First-principles data

LDA run on LaYN2 [P4/mmm, tetragonal] finished: density = 6.649 g/cm³, mean distance to the nearest neighbour = 2.517 Å, lattice constant a = 3.560 Å, lattice constant c = 5.041 Å, mean distance from the Y site to its 6 nearest neighbours = 2.518 Å
r2SCAN run on Ti2NbAlC2 [P3m1] finished: density of states within about 0.4 eV of the Fermi level = 0.311 states/eV per atom
rev-vdW-DF2 run on InGaSe2 [P3m1, trigonal] (remark: doubtful: the gap is so narrow that the bands may be inverted) finished: electron effective mass = 0.06 m_e
r2SCAN run on Pt2Cu3 [P-3m1, trigonal] finished: lowest optical phonon at the zone centre (negative if imaginary) = 95.91 cm⁻¹
PBEsol run on AgLi2F3 [I4/mmm, tetragonal] finished: formation energy = -2.24 eV/atom
PBE run on Cd2SnMgO4 [P4mm, tetragonal], P = 7.5 GPa finished: calculated band gap = 0.37 eV
PBE run on M'-yttrium tantalate [P2/c, monoclinic] finished: electron effective mass = 1.72 m_e
MACE-MPA-0 (machine-learned potential) run on PbRu2NbO6 [P4/mmm, tetragonal] finished: elastic constant C11 = 319.4 GPa, elastic constant C12 = 101.8 GPa, elastic constant C13 = 155.4 GPa, elastic constant C33 = 300.9 GPa, elastic constant C44 = -3.62 GPa
r2SCAN run on InGa3As4 [P3m1, trigonal] finished: elastic constant C33 = 152.4 GPa, elastic constant C44 = 32.76 GPa, Poisson's ratio (Hill average) = 0.249, Vickers hardness (empirical estimate) = 6.081 GPa, longitudinal speed of sound in a polycrystal = 4.743 km/s, transverse speed of sound in a polycrystal = 2.741 km/s
PBEsol run on InAl5Sb6 [P3m1, trigonal] (remark: without LO-TO splitting) finished: highest zone-center phonon = 323 cm-1
WC run on EuPb3 [P4/mmm] finished: density of states within about 0.4 eV of the Fermi level = 0.979 states/eV per atom, largest spin moment on one atom = 6.752 μB
LDA run on NbAs2 [I4/mmm] finished: density of states within about 0.2 eV of the Fermi level = 0.499 states/eV per atom, mean Fermi velocity = 7.904 10⁵ m/s
PET-OMAD-S (machine-learned potential) run on Al3AsSb2 [P3m1, trigonal], (10-10) biaxial strain, ε = -3% (remark: without LO-TO splitting) finished: highest zone-center phonon = 365 cm-1
LAK run on TaMo3N4 [P-3m1, trigonal] finished: density of states within about 0.2 eV of the Fermi level = 0.355 states/eV per atom
PBE run on AlTaO4 (aluminum tantalate) [P-4m2, tetragonal] finished: calculated smallest direct gap = 3.099 eV
PBEsol run on CuPt-ordered In2PAs, (0001) biaxial strain, ε = -2% finished: energy relative to the unstrained cell = 9.441 meV/atom, mean in-plane stress, positive in tension = -2.722 GPa
r2SCAN run on Hf4CN2 [Cmme, orthorhombic] finished: density of states within about 0.4 eV of the Fermi level = 0.454 states/eV per atom
optB88-vdW run on MgB [P63/mmc, hexagonal] finished: density of states within about 0.2 eV of the Fermi level = 0.247 states/eV per atom, mean Fermi velocity = 10.08 10⁵ m/s
PBE+D3(BJ)-ATM run on VS (vanadium monosulfide) [Cmcm, orthorhombic] finished: volume = 12.8 Å³/atom [lab value: VS (P63/mmc): volume = 14.21 Å³/atom (diffraction)]
PBE run on lonsdaleite (carbon) [P63/mmc, hexagonal], (0001) biaxial strain, ε = +2% (remark: without LO-TO splitting) finished: highest zone-center phonon = 1254 cm-1 [lab value: unstrained C (diamond, Fd-3m): highest zone-centre phonon = 1332 cm⁻¹ (single crystal, T2g, Raman)]
PET-OMat-S (machine-learned potential) run on LiMnPO4 (lithium manganese phosphate) [Pnma, orthorhombic] finished: volume = 11.2 Å³/atom [lab value: volume = 10.81 Å³/atom (diffraction)]
LDA (VWN) run on α-molybdenum ditelluride, P = 0.5 GPa finished: calculated band gap = 0.65 eV [lab value: MoTe2 (2H, P63/mmc) at ambient pressure: band gap = 1.0 eV (bulk, indirect)]
PBE run on K2La2Ti3O10 [I4/mmm], +1.6% biaxial strain in the (110) plane finished: energy relative to the unstrained cell = 3.767 meV/atom, mean in-plane stress, positive in tension = 2.916 GPa
PBE run on Nb (niobium), P = 8 GPa finished: volume = 17.3 Å³/atom [lab value: Nb (Im-3m) at ambient pressure: volume = 17.98 Å³/atom (diffraction)]